Task: estimate the r²SCAN+rVV10 result for monoclinic As2Se2S (C2/m, no. 12).
Answer: crystal density 4.76 g/cc, E_hull (compound itself excluded from the hull) 36 meV atom⁻¹ and E_coh 3.04 eV/atom

Task: estimate the strained cells' levels (r²SCAN, without spin-orbit coupling) result for Cu2ZnSiSe4 (Pmn21).
Answer: valence-band deformation potential 1.9 eV

Q: What does r²SCAN+rVV10 give for LiPd2Sb (Fm-3m)?
A: The V/N is 15.6 Å³ per atom.

Q: What does r²SCAN+rVV10 give for SrNi2Sn2 (P4/nmm)?
A: The crystal density is 7.19 g/cc, the E_hull (compound itself excluded from the hull) is 27 meV atom⁻¹, the E_coh is 4.16 eV/atom and the DOS at the Fermi level is 0.56 per eV per atom.

Task: estimate the r²SCAN+DMFT at 600 K with a fixed double counting, paramagnetic, with an assumed rate for phonons result for orthorhombic Mn8Si2B3 (Pmmn, no. 59).
Answer: ρ(T = 600 K) calculated within DMFT 146 micro-ohm cm and S(600 K) from paramagnetic DMFT -5 μV K⁻¹

Task: estimate the r2SCAN result for a (001) slab of δ-strontium metasilicate.
Answer: surface energy σ 0.70 J/m^2

Q: What does r²SCAN+rVV10 give for tetragonal Cd4BeTe5 (I-4, no. 82)?
A: The V/N is 31.7 Å³ per atom.

Task: estimate the r2SCAN result for monoclinic silver orthovanadate (C2/c, no. 15).
Answer: bulk modulus 71 GPa

Task: estimate the G₀W₀@r²SCAN (with r²SCAN's spin-orbit coupling added) result for tetragonal MgBeGe2As4 (I-4, no. 82).
Answer: theoretical spin-orbit-corrected G0W0 minimum direct gap 1.63 eV and theoretical minimum direct gap minus fundamental gap from G0W0 with spin-orbit coupling 0.19 eV

Q: What does r2SCAN give for tetragonal ScHfSn (P4/nmm, no. 129)?
A: The majority-minus-minority spin polarisation of the current is 0.00 %, the lowest Drude plasma frequency in any crystal direction is 1.62 eV, the maximum plasma frequency over all directions is 3.26 eV, the ρ × λ is 24.2 10⁻¹⁶ Ω m², the ρ0λ along the optimal transport axis is 18.3 10⁻¹⁶ Ω m² and the product of bulk resistivity and mean free path along the least favourable axis is 68.2 10⁻¹⁶ Ω m².

Task: estimate the a photodiode's simulation (drift-diffusion, with HSE06's gap and AMSET on r²SCAN's bands) result for Sr2HfO4 (P42/ncm).
Answer: bandwidth (BW) as a photodiode 3.19 GHz, bandwidth-efficiency product 3.19 GHz, saturation current density J_sat 465.9 A/cm² and photodiode quantum efficiency (QE) at 193 nm 100 %

Task: estimate the HSE06 result for tetragonal BeAl2SiN4 (I-4, no. 82).
Answer: formation energy -1.37 eV/atom

Q: What does r²SCAN+rVV10 give for hexagonal Ba3Sr3As2N2 (P63/mmc, no. 194)?
A: The bulk modulus is 43 GPa.

Q: What does r2SCAN give for SrNi5P2 (R-3m) (remark: the magnetic order is undecided)?
A: The maximum local magnetic moment is 0.20 μ_B, the volume magnetization μ0M is 0.06 T, the unsigned degree of spin polarisation at EF is 26 % and the FM stabilisation energy against the most favourable competing order is 0.0 meV per magnetic atom.

Task: estimate the AMSET without the carriers' screening of phonons (r²SCAN's bands fitted to HSE06's, with spin-orbit coupling) result for monoclinic Si2TeSe2 (Cc, no. 9).
Answer: p-type carrier mobility at 600 K computed with AMSET 6 cm²/(V s), AMSET-calculated p-type power factor maximized over carrier concentration at 600 K 6.4 μW/(cm K²), Seebeck coefficient calculated with AMSET at 600 K and a hole concentration of 10¹⁹ cm⁻³ 454 μV K⁻¹, peak p-type ZT at 600 K with an assumed lattice thermal conductivity 0.32, hole drift mobility along the second-best axis at T = 600 K from AMSET 8 cm²/(V s) and Fröhlich scattering rate for holes in the pristine material at 600 K 173.4 per ps

Task: estimate the r2SCAN result for monoclinic Ca2Pt2In (C2/c, no. 15).
Answer: V/N 22.6 Å³ per atom

Task: estimate the r2SCAN result for hexagonal BaIn2O4 (P63, no. 173).
Answer: V/N 18.5 Å³ per atom
Experimentally, BaIn2O4 (P21/c) has a volume of 14.68 Å³/atom (diffraction).

Task: estimate the HSE06 result for orthorhombic ZnGeAsP (I212121, no. 24).
Answer: theoretical energy gap 1.63 eV

Task: estimate the r²SCAN+rVV10 result for orthorhombic Hf2Sn (Pnma, no. 62).
Answer: bulk modulus 124 GPa

Task: estimate the r2SCAN result for Co3V2O8 (Cmce).
Answer: V/N 10.8 Å³ per atom
As measured, it has a volume of 11.07 Å³/atom (diffraction).

Q: What does r²SCAN+rVV10 give for a (001) slab of tetragonal Zn4Se3S (I-42m, no. 121)?
A: The surface energy σ is 0.77 J/m^2.

Q: What does r2SCAN give for a (010) slab of orthorhombic CaY2Ge4O12 (Cmme, no. 67) (remark: may be polar)?
A: The surface energy σ is 1.45 J/m^2.

Q: What does r2SCAN give for cubic ZrFe3 (Pm-3m, no. 221)?
A: The crystal density is 7.64 g/cc, the E_hull (compound itself excluded from the hull) is 337 meV atom⁻¹, the E_coh is 4.74 eV/atom and the DOS at the Fermi level is 1.25 per eV per atom.

Q: What does harmonic phonons (r²SCAN+U, with PBEsol+U's Born charges) give for Ba2MnO3 (C2/c)?
A: The r2SCAN+U frequency of the lowest zone-center optical mode (imaginary reported as negative) is 56 1/cm, the highest Γ-point phonon frequency without LO-TO splitting (r2SCAN+U) is 591 1/cm, the min ωph(q) over cell-doubling q (r2SCAN+U, < 0 if imaginary) is 34 1/cm, the lowest phonon frequency ω_min in r2SCAN+U (negative if imaginary, otherwise set to 0) is 0 1/cm, the upper limit of the r²SCAN+U phonon spectrum is 606 1/cm and the ⟨ωph⟩ (r2SCAN+U) is 221 1/cm.

Q: What does r²SCAN+rVV10 give for hexagonal CsPrS2 (P63/mmc, no. 194) (remark: 4f moments left out)?
A: The net spin moment is 0.00 μB/atom.

Task: estimate the Boltzmann equation in PET-MAD, on a structure that the potential relaxed and DFT didn't result for tetragonal Cu2InGaS4 (I-4, no. 82) (temperature: 300).
Answer: ratio of coherences' conductivity κC to total lattice thermal conductivity at 300 K (Boltzmann equation, machine-learned force field) 2.63 %, four-phonon scattering rate normalized to the total rate for heat-carrying phonons at 300 K (BTE with MLP force constants) 21.9 %, phonon MFP at 50% of cumulative κL at 300 K from the Boltzmann transport equation with an MLIP 113.4 nm, MLIP lattice thermal conductivity in the a direction at 300 K from the phonon BTE 5.40 W/mK, κ_lat along the b axis at 300 K from the phonon Boltzmann equation with a machine-learned potential 5.40 W/mK and κL,c(300 K) from MLIP + phonon BTE 5.52 W/mK

Task: estimate the r²SCAN+rVV10 result for cubic InGa7Sb8 (F-43m, no. 216).
Answer: net spin moment 0.00 μB/atom

Task: estimate the r²SCAN, with a core hole result for orthorhombic CrAl7 (Cmmm, no. 65) (element: Al).
Answer: site-averaged aluminum 2p3/2 XPS binding energy calculated with a core hole 72.56 eV and range of Al 2p3/2 core-level binding energies across sites 0.13 eV

Task: estimate the derived from AMSET without the carriers' screening of phonons (r²SCAN's bands fitted to HSE06's, with spin-orbit coupling), and from the phonons' Boltzmann equation (r²SCAN) result for orthorhombic Zn2InPN4 (Pmn21, no. 31).
Answer: maximum n-type thermoelectric figure of merit at 900 K (κL scaled from 300 K) 0.0387

Q: What does r2SCAN give for rhombohedral Sc3Zr5N8 (R-3m, no. 166)?
A: The spread of the SC gap Δ(k) over the FS (r2SCAN, incl. any SOC correction) is 42 %, the r2SCAN London penetration depth λL in the clean limit, including any SOC correction is 38 nm, the ξ0 (clean limit, r2SCAN + any SOC correction) is 116 nm, the electron–phonon coupling constant times mean square phonon energy (r2SCAN, including any spin–orbit correction) is 1147 meV² and the electron-phonon-coupling-weighted log-average phonon energy is 35.8 meV.

Task: estimate the strained cells' levels (r²SCAN, without spin-orbit coupling) result for tetragonal MgZn3Te4 (I-42m, no. 121).
Answer: valence-band deformation potential 1.3 eV

Q: What does r2SCAN give for orthorhombic Au8GeS6 (Pna21, no. 33)?
A: The crystal density is 8.84 g/cc, the E_hull (compound itself excluded from the hull) is 114 meV atom⁻¹ and the E_coh is 3.32 eV/atom.